alpha-antimony telluride by GGA-PBE -> volume 34 Å³ per atom [expt.: volume 31.97 Å³/atom (302 K, diffraction)]
NaGaTe2 in C2/c by r²SCAN -> density 4.72 g/cm³, cohesive energy 2.83 eV/atom
SrMnCuGe2 in I-4m2 by r²SCAN (remark: the magnetic order is undecided) -> net moment 0.0 μB per atom
LuAuSn in P63mc, hexagonal by r²SCAN -> energy of formation -0.8 eV per atom
CuScS2 in R-3m, rhombohedral by r2SCAN+rVV10 -> density 4.27 g/cm³, energy above competing phases 138 meV/atom, cohesive energy 4.99 eV/atom
MgPd2Al in Fm-3m, cubic, no spin by r²SCAN -> shear modulus 45 GPa, Young's modulus 121 GPa
SbBO3 in Pc by HSE -> computed least direct gap 4.73 eV
KCo2TcS4 in Cm, monoclinic by r2SCAN+rVV10 -> energy of formation -0.6 eV per atom